Simulation summary

- trigonal ordered Mg<sub>0.5</sub>Cd<sub>0.5</sub>Te (P3m1, trigonal): r²SCAN + SOC intrinsic carrier density at 900 K 8.3e+14 cm^-3
- orthorhombic LaPtSi<sub>2</sub> (Cmcm, orthorhombic): r2SCAN meta-GGA F<sub>vib</sub>(50 K) 36 meV per atom, F<sub>vib</sub>(100 K) 32 meV per atom, F<sub>vib</sub>(200 K) 15 meV per atom, F<sub>vib</sub>(298 K) -12 meV per atom, F<sub>vib</sub>(600 K) -138 meV per atom, F<sub>vib</sub>(1000 K) -365 meV per atom
- yttrium hafnate pyrochlore, electrons in the conduction band: r²SCAN + SOC thermopower S with 1e+18 carriers/cm³ at 900 K -593 μV/K, thermopower S with 1e+19 carriers/cm³ at 900 K -396 μV/K, thermopower S with 1e+20 carriers/cm³ at 900 K -207 μV/K, thermopower S with 1e+21 carriers/cm³ at 900 K -64 μV/K
- SbAsO4 (P21/m): r²SCAN+rVV10 average volume per atom 14.6 Å3/atom [experiment: volume = 14.65 Å³/atom (diffraction)]
- trigonal Li<sub>3</sub>TbBi<sub>2</sub> (P-3m1, trigonal): HSE06 hybrid DFT Seebeck coefficient at zero doping and T = 300 K 16 μV/K, Seebeck coefficient at zero doping and T = 600 K 5 μV/K, Seebeck coefficient at zero doping and T = 900 K -2 μV/K
- Zr3Pd4Bi4 (I-42m): r2SCAN meta-GGA (remark: signs depend on the cell's orientation) EO coefficient r41 3.67 pm/V, EO coefficient r63 3.46 pm/V
- P2TeS8 (C2/m): HSE06 hybrid DFT optical dielectric constant 7.04, refractive index 2.65, birefringence Δn 1.353, sub-bandgap reflectance 0.205, electronic polarizability α<sub>e</sub> 46.2 Å³ per formula unit
- CrTiSbO6 (P42nm), at 300 K: r²SCAN+U ω at 50% κ<sub>ph</sub> accumulation (100 nm grains) 126 cm^-1, ω at 90% κ<sub>ph</sub> accumulation (100 nm grains) 312 cm^-1